Calculated properties

MACE-MPA-0 (machine-learned potential) run on ZrTe2, sheet (remark: without LO-TO splitting) finished: highest-frequency Γ mode without LO–TO splitting = 210 1/cm
PET-MAD-S 1.6 (machine-learned potential) run on hcp copper finished: lowest zone-center optical phonon frequency (negative if imaginary) = 110.1 1/cm
PET-MAD-S 1.6 (machine-learned potential) run on rock-salt TiN (Fm-3m) finished: atomic volume = 9.5 Å³/atom [measured: volume 9.49 Å³/atom (diffraction)]
DFT-PBE run on PbSrSn2O6 (I-42m) (remark: doubtful) finished: hole effective mass (harmonic mean over directions) = 1.508 m₀
DFT (r2SCAN) run on In3AlN4 (R-3m) finished: atomic volume = 11.5 Å³/atom
DFT-PBE run on rock-salt vanadium monoxide (Fm3̄m, no. 225) (remark: not the ground state) finished: average electron speed at the Fermi level = 3.064 10⁵ m/s, spin polarization P close to the Fermi level = 58.65 %, largest on-site spin moment = 1.602 μB
WC run on platinum(IV) sulfide (PtS₂), atomically thin sheet, keeping the PtSe₂ lattice finished: calculated minimum vertical band gap = 1.432 eV
DFT-PBE run on WMoS4, sheet finished: ionization energy = 5.81 eV
DFT-PBEsol run on SiO2 (C2/c), -1.6% uniaxial strain along [001] finished: CBM effective mass = 0.54 m₀ [measured: SiO2 (amorphous): electron mass 0.5 m_e (film, tunnelling effective mass, thermally grown thin oxide, Fowler-Nordheim tunnelling)]
DFT-PBE run on HfZrS4 (Pmmn) finished: hole effective mass (harmonic mean over directions) = 0.391 m₀
GW (G0W0 from PBE) run on KCsI₂ (P3̄m1, no. 164) finished: calculated energy gap = 5.75 eV
DFT-PBEsol run on chromium diantimonide (CrSb₂) (Pnn2, no. 34) finished: a = 5.946 Å, lattice parameter b = 6.801 Å, c lattice constant = 3.252 Å, D_calc = 7.463 g cm⁻³, average nearest-neighbor distance = 2.652 Å, min. Cr–1NN distance = 2.652 Å [measured: CrSb2 (loellingite, Pnnm): density 7.25 g/cm³ (80 K)]